PBE+D3 gives a (100)-oriented surface of HInO2 (#31) (16.7 Å film) an ionisation energy of 6.42 eV. DFT-PBE predicts that a (11-20)-oriented surface of SnGe4C (#156) (3.9 Å film) has an ionisation energy of 4.51 eV. DFT-PBEsol gives a (001)-oriented surface of AlTaO4 (#12) (6.2 Å film) an ionisation energy of 6.87 eV. DFT-PBE predicts that a (100)-oriented surface of LaAlO3 (#140) (5.4 Å film) has an ionisation energy of 5.65 eV. revPBE gives a (001)-oriented surface of PtS2 (#58) (7.4 Å film) an ionisation energy of 4.92 eV. PBEsol+D3 predicts that the (110) surface of AlSb (F-43m) (13.2 Å film) has an ionisation energy of 4.88 eV. As measured, it has an ionisation energy of 5.22 eV ((110) face). HSEsol predicts that the (001) surface of rock-salt YbS (Fm-3m) (14.1 Å film) (remark: 4f levels left out) has an ionisation energy of 5.68 eV. DFT (LDA) predicts that a (11-20)-oriented surface of Sc3InN4 (#166) (8.1 Å film) has an ionisation energy of 4.07 eV.